DFT-r2SCAN run on Fe2VSn (Fm-3m) (remark: in its own antiferromagnetic order) finished: magnetic moment per atom = 0.0 μB per atom
B3LYP run on scheelite-type barium molybdate(VI), r2SCAN-optimized structure finished: computed minimum direct band gap = 5.91 eV; vs measured: band gap 4.43 eV (Urbach fit of absorption edge)
HSE06+D3 run on CeOs4P12 (Im-3, cubic) finished: heat of formation = -0.8 eV/atom
revPBE run on rhenium tetraboride (ReB4) (P63/mmc, hexagonal) finished: cell volume per atom = 8 A^3/atom
r2SCAN+D3 run on V6O13 (C2/m) finished: V spin magnetic moment ms = 0.74 μB, O spin magnetic moment ms = 0.14 μB
r2SCANh run on Zn2PN3 (Cmc21) finished: computed Eg = 4.0 eV; vs measured: band gap 3.7 eV (powder, diffuse reflectance)
PBE0 run on zinc blende copper monochloride (F-43m, cubic) (remark: of the electrons alone, at long wavelengths) finished: refractive index = 1.91, birefringence = 0.000; vs measured: refractive index 1.93 (at 589 nm, 298 K)
PBE0 run on EuRu4Sb12 (Im-3) finished: cell volume per atom = 24 A^3/atom
DFT-PBE run on cubic strontium difluoride (Fm-3m, cubic) (remark: of the electrons alone, at long wavelengths) finished: refractive index = 1.49, birefringence = 0.000; vs measured: refractive index 1.5 (at 200 nm)
RPBE run on PdTe2 (P-3m1) finished: cell volume per atom = 26 A^3/atom; vs measured: volume 23.90 Å³/atom (113 K, diffraction)
r2SCAN+D3 run on La3Se4 (I-43d) finished: a = 9.048 Å; vs measured: a = 9.048 Å (Th3P4 type)
revPBE+D3 run on tetragonal CsAuCl3 perovskite finished: heat of formation = -1.1 eV/atom
AM05 run on Cu2Sb-type dimanganese antimonide finished: heat of formation = 0.1 eV/atom; vs measured: formation enthalpy -27 kJ/mol, or -0.095 eV per atom (give or take 0.015, at 298 K, by direct synthesis calorimetry)
PBE0 run on monoclinic CaSi2O5 finished: computed minimum direct band gap = 7.94 eV
DFT (LDA) run on rock-salt KBr (Fm-3m) finished: a = 6.373 Å; vs measured: a = 6.6 Å (NaCl type, 298 K)
r2SCAN+rVV10 run on lithium metagermanate (Li2GeO3) (Cmc21, orthorhombic) finished: heat of formation = -2.2 eV/atom